PET-MAD-S 1.6 (machine-learned potential) run on monoclinic SbAl₅P₃As₃ in Cm finished: compression modulus = 64 GPa
PBE+D3 run on InGa2P2Sb in P3m1 finished: V/N = 25.4 A^3/atom
HSE06 run on LuSH in P4/nmm finished: computed smallest valence-to-conduction band gap at the same k-point = 1.253 eV
PET-OMAD-S (machine-learned potential) run on CsK4 in C2/m finished: formation energy per atom = 0.00 eV atom⁻¹
PET-MAD-S 1.6 (machine-learned potential) run on rhombohedral TiAlCN in R3m finished: c44 = 167.5 GPa
GLLB-SC run on trigonal Sc₂Cd₂O₅ in P-3m1, external pressure of 4 GPa finished: computed smallest valence-to-conduction band gap at the same k-point = 3.076 eV
PBEsol run on tetragonal NiPtCo₂ in P4/mmm finished: minimum optical phonon frequency ω_min at the Γ point (imaginary modes negative) = 139.5 cm-1
r2SCAN run on W₂Se₃Te, ultrathin sheet (remark: doubtful) finished: E_vac − E_VBM = 4.96 eV
PBEsol+D3 run on cubic Rb₂SiF₆ in Fm-3m, in the K₂SiF₆ lattice finished: conduction-band effective mass = 0.51 m_e
optB88-vdW run on rock-salt RbBr in Fm-3m finished: computed smallest valence-to-conduction band gap at the same k-point = 4.160 eV [expt.: band gap 7.2 eV]
r2SCAN run on NaCuTiN2 in P-4m2 finished: computed smallest valence-to-conduction band gap at the same k-point = 1.633 eV
PBEsol run on CrTaO4 in I41md, +1% biaxial strain in the (001) plane finished: out-of-plane strain normal to (001) = -0.737 %
PW91 run on Lu₂MgS₄ thiospinel finished: computed smallest valence-to-conduction band gap at the same k-point = 1.675 eV
PBE run on NiTe, ultrathin sheet finished: lattice parameter along the a axis = 3.883 Å, nearest-neighbor distance averaged over all atoms = 2.507 Å, vertical distance between the top and bottom atoms = 3.650 Å, shortest center-to-vertex distance in the Te coordination polyhedron = 2.507 Å, distance from Te to its farthest first-shell neighbor = 2.527 Å
PET-MAD-S 1.6 (machine-learned potential) run on monoclinic Ta₃Ti₂C₅ in C2/m finished: formation energy per atom = -0.91 eV atom⁻¹
SevenNet-l3i5+D3(BJ) (machine-learned potential) run on Sn4S7Se in Cm, -1.5% biaxial strain in the (100) plane finished: total energy per atom referenced to zero strain = 4.767 meV/atom, direction-averaged in-plane stress σip (positive for tension) = -2.279 GPa